Computed values

Crystal  Space group  Case  Method  Remark  Result  experiment
ZrTi3S8  R-3m  -  HSE06+D3  -  lattice parameter a 6.926 Å; cell length c 18.15 Å; density 3.245 g/cm³; average nearest-neighbor distance ⟨dNN⟩ 2.428 Å  -
Rb2LiCrI6  P-3m1, no. 164  -2.25% (0001) biaxial strain  WC  -  maximum site-projected spin moment 2.800 μB; magnetocrystalline anisotropy K per atom (K > 0 for an easy axis) 0.011 meV/atom; magnetocrystalline anisotropy energy density (positive for an easy axis) 0.049 MJ/m³; orbital magnetic moment of the most magnetic element 0.082 μB; strain energy 4.248 meV/atom; average of the two in-plane principal stresses (tension taken as positive) -0.839 GPa  -
HfAuGa  P-62m  on the lattice of HfRhGa  LDA (VWN)  -  density of states within about 0.2 eV of the Fermi energy 0.568 states/eV per atom  -
Hf2ReMn3  R-3m, no. 166  -  MACE-MPA-0 (machine-learned potential)  -  G_VRH 55.12 GPa; aggregate Young's modulus Y (VRH) 151.2 GPa; C11 277.8 GPa; C12 154.8 GPa; C13 150.1 GPa; C33 303.0 GPa  -
Pt5PbP  P4/mmm, no. 123  +1.2% (110) biaxial strain  r2SCAN  -  lattice parameter a 3.984 Å; cell length c 7.377 Å; density 17.22 g/cm³; average nearest-neighbor distance ⟨dNN⟩ 2.540 Å; minimum first-shell coordination distance d_min of P 2.440 Å; maximum distance from P to its first-shell neighbors 2.440 Å  -
Cr4CoGaS8  F-43m, no. 216  -  MACE-MPA-0 (machine-learned potential)  without LO-TO splitting  highest-frequency Γ mode without LO–TO splitting 328 cm^-1  -
cubic BaVO3  -  -  PBEsol  -  density of states within about 0.2 eV of the Fermi energy 0.339 states/eV per atom; near-EF spin polarization 11.53 %  -
Ir3Te4  R-3m, no. 166  -  PBEsol  -  average volume per atom 23 Å^3/atom  -
tetragonal YNbO4  I41/a  -2% biaxial strain in the (001) plane  mBJ  -  calculated band-gap energy 4.7 eV  unstrained YNbO4 (C2/c): band gap = 4.1 eV
HfCr4In3  P4/mmm, no. 123  -  PBEsol  -  isotropic aggregate VS 2.448 km s⁻¹; Debye temperature ΘD from the average sound velocity 317.8 K  -
rock salt YSe  Fm-3m, no. 225  under uniaxial strain of +1.6% in the [001] direction, other dimensions fixed  r2SCAN  -  average nearest-neighbor distance ⟨dNN⟩ 2.880 Å; minimum first-shell coordination distance d_min of Y 2.880 Å; maximum distance from Y to its first-shell neighbors 2.926 Å  -
PdAu2CuIn2  P3m1, no. 156  -  LDA  doubtful: it includes the strain energy of another functional's geometry  E_form -0.2 eV/atom  -
LaSeO  Cmce  -  evGW0@PBEsol  -  median photon energy of the optical transitions 8.236 eV  -
W2CoPt  Pmmm, no. 47  constrained to the W2IrPt lattice  r2SCAN  -  density of states within about 0.2 eV of the Fermi energy 0.643 states/eV per atom; Fermi velocity averaged over the Fermi surface 4.369 10⁵ m/s; near-EF spin polarization -1.91 %; G_VRH 91.58 GPa; aggregate Young's modulus Y (VRH) 240.7 GPa; maximum site-projected spin moment 1.442 μB  -
SrHgGeSe4  Ama2, no. 40  at a pressure of 1 GPa  PBEsol  -  electron effective mass 0.44 m_e  -
Hf2GaN  R-3m  -1% uniaxial strain along [11-20]  r2SCAN  -  cell length c 20.80 Å; density 12.04 g/cm³; average nearest-neighbor distance ⟨dNN⟩ 2.386 Å; minimum first-shell coordination distance d_min of N 2.227 Å; maximum distance from N to its first-shell neighbors 2.240 Å; average strain perpendicular to the loading direction 0.268 %  -
BaCu2P2  I4/mmm, no. 139  +2.4% (100) biaxial strain  r2SCAN  -  calculated band-gap energy 0.0 eV  -
Ta4RuFe3  P4/mmm, no. 123  -  PET-OMat-S (machine-learned potential)  -  bulk modulus B0 218 GPa  -
ZnGa2Se4  Fd-3m  -  SCAN  -  calculated minimum direct energy gap 0.938 eV  ZnGa2Se4 (defective stannite, I-42m): band gap = 2.44 eV (single crystal, 0 K, temperature-dependent optical absorption)
tetragonal SrHfO3  I4/mcm  +0.75% uniaxial strain along [110]  SCAN+rVV10  -  calculated minimum direct energy gap 4.624 eV  SrHfO3 (Pnma): band gap = 6.1 eV (film, spectroscopic ellipsometry)
Na2TlInBr4  Imma  -  OFR2  doubtful: it includes the strain energy of another functional's geometry  E_form -1.3 eV/atom  -
In4SnTe4  Pa-3, no. 205  -  HSE06  -  density 5.719 g/cm³; average nearest-neighbor distance ⟨dNN⟩ 2.825 Å; lattice parameter a 13.62 Å; mean bond length between the Te site and its 3 nearest neighbours 2.855 Å  -
SrIn2O4  C2/m, no. 12  -  LDA  doubtful: it includes the strain energy of another functional's geometry  E_form -2.2 eV/atom  -
MnGeSe4  C2/m  spins ferromagnetic  r2SCAN+rVV10  -  average volume per atom 22 Å^3/atom  -
TiPt8  I4/mmm  -1% uniaxial strain along [110]  r2SCAN  -  average strain perpendicular to the loading direction 0.391 %  -
Ag4CuAl3  P2/m  -  SevenNet-0 (machine-learned potential)  without LO-TO splitting  highest-frequency Γ mode without LO–TO splitting 260 cm^-1  -
La3In2Ge4  C2/m, no. 12  -  r2SCAN  -  E_form -0.7 eV/atom  -
W2Co3PtNi2  Pmm2, no. 25  uniaxially strained by +1.5% along [001]  r2SCAN  -  maximum distance from Co to its first-shell neighbors 2.841 Å; average strain perpendicular to the loading direction -0.559 %  -
PtCuF6  R-3, no. 148  at a pressure of 4 GPa  PBEsol  doubtful: the cells may be in different spin or electronic states, so their differences needn't come from the stated change  total magnetic moment per atom 0.1 μB/atom  -
BeHgZn2S4  R3m, no. 160  -  r2SCAN  -  average volume per atom 20 Å^3/atom  -
MgCoZn4O6  P3  -  SevenNet-l3i5 (machine-learned potential)  -  lowest zone-center optical phonon frequency (negative if imaginary) 92.40 cm^-1  -
Ba4AgAu2Bi  R-3m, no. 166  -  PBEsol  -  average volume per atom 33 Å^3/atom  -